With PET-OMAD-S (machine-learned potential), we obtain for Ba2CuO2Cl in R-3m a modulus of rigidity (Hill average) of 13.50 GPa, a Young's modulus (Voigt–Reuss–Hill average) of 36.72 GPa, a C11 of 69.27 GPa, a C12 of 38.79 GPa, a C13 of 30.64 GPa and a C33 of 58.61 GPa. With GW (G0W0 from PBE), we obtain for w-boron nitride (external pressure of 4 GPa) a calculated lowest direct band-gap energy E_dir of 10.30 eV. Experimentally, BN (hexagonal layered, P63/mmc) has a smallest direct gap of 6.36 eV (film, 300 K, photocurrent excitation spectroscopy). With r2SCAN, we obtain for LaIr3B2 in P6/mmm a volume per atom of 14 Å³/atom. Experimentally, it has a volume of 13.82 Å³/atom (diffraction). With PBEsol, we obtain for tetragonal LaNi2Si2 in I4/mmm a basal-plane resistivity due to electron-phonon scattering at 300 K of 32.45 μΩ·cm, a phonon-limited resistivity along the c axis at 300 K of 18.20 μΩ·cm, a λ of 0.455 and an electron mean free path at 300 K of 5.398 nm.